formula; symmetry; case; measured; theory; remark; result
PbSeO3; -; 2D sheet, strained -0.75% along both in-plane axes; -; PBE0@PBE; -; calculated lowest direct band-gap energy E_dir 5.807 eV
KGdIr2Se6; P4/mmm; -; -; PET-OMat-S (machine-learned potential); without LO-TO splitting; highest Γ-point phonon frequency 304 cm-1
α-Al2O3; R-3c; -; -; LAK; doubtful; hole eff. mass (directional harmonic avg.) 1.291 m0
AlGaAs2; P1; -; -; PBEsol+D3; -; volume 22.8 Å³/atom
H2ZnSO5; P-1; -3.6% biaxial strain in the (100) plane; -; HSE06@PBE; -; calculated E_gap 6.84 eV
InAgO; Cmme; -; -; GGA-PBEsol; -; "density 7.363 g cm⁻³; mean NN distance 2.151 Å; a-axis lattice constant 6.763 Å; unit-cell parameter b 8.676 Å; unit-cell parameter c 3.669 Å; avg. NN distance at the Ag site (2 neighbors) 2.103 Å"
K2AgGaF6; Fm-3m; using the K2AgInF6 cell parameters; -; GGA-PBEsol; -; "elastic constant C11 33.45 GPa; elastic constant C12 22.46 GPa; elastic constant C44 -7.35 GPa"
CrSSe; -; 2D sheet, using the VSSe cell parameters; -; GGA-PBEsol; -; net spin moment 0.70 μB/atom
In4Se3S; P3m1; -; -; PET-OMat-S+D3(BJ) (machine-learned potential); -; lowest q = 0 optical phonon frequency ν_opt (minus sign if imaginary) 19.16 cm-1
SnSi2; I-4m2; under biaxial strain of +0.8% in the (110) plane; -; r²SCAN; -; lowest q = 0 optical phonon frequency ν_opt (minus sign if imaginary) 70.10 cm-1
HgSbS2; R-3m; -; -; rVV10; -; "N(E) within ~0.2 eV of EF 0.514 states/eV per atom; mean carrier speed at the Fermi energy 6.083 10⁵ m/s"
MgCd2HgTe4; Amm2; -; -; GGA-PBE; -; volume 35.9 Å³/atom
Mg4ZrSnO8; F-43m; -; -; HSEsol; -; calculated lowest direct band-gap energy E_dir 4.218 eV
ZnSiN2; P-6m2; -; -; GGA-PBEsol; -; formation energy -0.11 eV atom⁻¹
L10 NiCu; -; +0.5% strain applied along the [110] axis; -; optB88-vdW; doubtful; N(E) within ~0.2 eV of EF 1.187 states/eV per atom
Sc2InAl2N5; I4/mmm; -; -; MACE-MPA-0+D3(BJ) (machine-learned potential); -; lowest q = 0 optical phonon frequency ν_opt (minus sign if imaginary) -100.0 cm-1
GaAl6Sb7; R3m; -; -; MACE-MPA-0+D3(BJ) (machine-learned potential); -; elastic constant C44 22.38 GPa
Ba2Zr2Ti3O12; R-3; -; -; GGA-PBEsol; -; "a-axis lattice constant 5.394 Å; unit-cell parameter c 28.43 Å; density 5.513 g cm⁻³; mean NN distance 1.999 Å; minimum distance from O to its nearest neighbors 1.855 Å; maximum first-shell O–neighbour separation r_max 2.131 Å"
WSSe; -; 2D sheet, strained +1% along both in-plane axes; -; GFN1-xTB (tight binding); -; "E_strain 2.451 meV/atom; mean in-plane 2D stress (positive = tensile) 1.260 N/m"
Co2InSb; P21; +1.5% strain applied along the [001] axis; -; r²SCAN; -; calculated E_gap 0.00 eV
BaSrFeBiO6; F-43m; -0.5% strain applied along the [110] axis; -; GGA-PBEsol; not the ground state; net spin moment 0.30 μB/atom
Cs2O6IBr; Cm; -; -; GGA-PBE; doubtful: it includes the strain energy of another functional's geometry; formation energy -0.69 eV atom⁻¹
Al3PAs2; I-4m2; -; -; r2SCAN+rVV10; -; ΘD (elastic) 445.0 K
Li2TaNbO6; C2; (001) biaxial strain, ε∥ = -4.5%, ε⊥ = 0; -; GGA-PBE; -; calculated E_gap 3.47 eV
MnS2; Fd-3m; +0.75% strain applied along the [111] axis; -; GGA-PBEsol; -; net spin moment 0.94 μB/atom
MgGeN2; P3m1; -; MgGeN2 (Pna21): band gap = 4.28 eV (film, optical transmittance); GGA-PBE; doubtful: the gap is so narrow that the bands may be crossed or inverted; calculated lowest direct band-gap energy E_dir 0.087 eV
Ge3Sn; P-4m2; under biaxial strain of +2% in the (100) plane; -; GFN1-xTB (tight binding); -; "E_strain 7.096 meV/atom; ⟨σ∥⟩ (tension positive) 2.095 GPa"
WV3SeTe7; Pm; under biaxial strain of +0.5% in the (001) plane; -; r2SCAN+rVV10; -; "a-axis lattice constant 6.373 Å; unit-cell parameter b 3.469 Å; unit-cell parameter c 13.22 Å; density 7.439 g cm⁻³; mean NN distance 2.657 Å; minimum distance from Te to its nearest neighbors 2.627 Å"
Pt3CoGeSi3; Pm; -; -; r²SCAN; -; "minimum distance from Si to its nearest neighbors 2.316 Å; maximum first-shell Si–neighbour separation r_max 2.745 Å"
SnGeO2; P4/nmm; +1.6% biaxial strain in the (001) plane, other dimensions held; -; r2SCAN+rVV10; doubtful; hole eff. mass (directional harmonic avg.) 0.801 m0
ScZnInO4; R3m; under biaxial strain of +2.25% in the (11-20) plane; -; mBJ; -; calculated lowest direct band-gap energy E_dir 3.189 eV
Ba3ZrSn2O9; P4/mmm; -; -; rigid-ion Morse (force field); without LO-TO splitting; highest Γ-point phonon frequency 863 cm-1